Q: What does DFT (PBE) give for a sheet of WSSe (+1.5% biaxial strain in its plane) (remark: doubtful)?
A: The electron affinity χ is 4.3 eV.

Task: estimate the DFT (PBE) result for an ultrathin sheet of GeBi$_2$Te$_4$ (uniaxial strain of +2% parallel to the shortest primitive vector, no Poisson relaxation).
Answer: E(ε) − E(0) 2.038 meV/atom and 2D uniaxial stress σ (positive in tension) 1.485 N/m

Task: estimate the DFT (PBEsol) result for AgIn2N (P4/mmm).
Answer: density of states at the Fermi energy 0.349 states/eV per atom, stiffness matrix element C11 70.41 GPa, stiffness matrix element C12 42.09 GPa, stiffness matrix element C13 33.23 GPa, stiffness matrix element C33 140.4 GPa and stiffness matrix element C44 0.92 GPa

Task: estimate the MACE-MPA-0 (machine-learned potential) result for In3Na5O4 (Cm).
Answer: frequency of the lowest Γ-point optical mode (negative values denote imaginary frequencies) -59.67 cm⁻¹

Q: What does DFT (PBEsol) give for rhombohedral BaTiO3 (R3m) (remark: without LO-TO splitting)?
A: The maximum zone-center phonon frequency (no LO-TO splitting) is 514 cm⁻¹.
Experiment gives it a highest zone-centre phonon of 522 cm⁻¹ (single crystal, Raman scattering).

Q: What does GW (G0W0@PBE) give for ordered ZnSe$_{0.5}$S$_{0.5}$ (No. 115) ((001) in-plane biaxial strain of +2%)?
A: The calculated minimum direct band gap is 2.539 eV.

Task: estimate the MACE-MPA-0 (machine-learned potential) result for Mn5FeSn2 (Amm2) (at 10 GPa).
Answer: volume 13 Å3/atom

Task: estimate the DFT (PBE) result for PbMgGe$_2$N$_4$ (No. 8) (P = 4 GPa).
Answer: longest N–neighbour distance in the first coordination sphere 2.105 Å and relative change in volume ΔV/V$_0$ -4.115 %

Q: What does LDA (VWN) give for Ge$_2$Al$_2$Te$_5$ (No. 164) (P = 4 GPa)?
A: The calculated VBM–CBM gap is 0.0 eV.

Q: What does DFT (PBEsol) give for MoBaSb$_2$ (No. 139)?
A: The volumetric mass density is 7.098 g/cm³, the mean distance to the closest neighbouring atom is 2.978 Å, the cell parameter a is 4.194 Å, the c-axis lattice parameter is 25.37 Å and the average distance from the Mo site to its 8 nearest neighbors is 2.858 Å.

Q: What does SevenNet-l3i5 (machine-learned potential) give for LaY5Ta2O14 (C2/m)?
A: The volume is 14 Å3/atom.

Task: estimate the DFT (PBE) result for YN (P63/mmc) (started as NiAs type).
Answer: aggregate shear-wave velocity V$_S$ 3.902 km/s and Debye temperature Θ$_D$ from the average sound velocity 522.0 K

Task: estimate the DFT (PBE) result for PdFe$_2$Ru (No. 123) (remark: not the ground state).
Answer: E$_f$ 0.1 eV per atom

Task: estimate the SevenNet-l3i5+D3(BJ) (machine-learned potential) result for WS$_2$ (No. 194).
Answer: volume 18 Å3/atom
As measured, it has a volume of 17.68 Å³/atom (diffraction).

Q: What does DFT-LDA give for Ba2Hf7O16 (R-3)?
A: The calculated VBM–CBM gap is 3.9 eV.

Q: What does DFT (PBE) give for InYN$_2$ (No. 129) (uniaxial strain ε = -0.8% along [110])?
A: The cell parameter a is 3.432 Å, the c-axis lattice parameter is 9.445 Å, the volumetric mass density is 6.920 g/cm³, the mean distance to the closest neighbouring atom is 2.315 Å, the shortest In–neighbor distance in the first coordination shell is 2.253 Å and the longest In–neighbour distance in the first coordination sphere is 2.438 Å.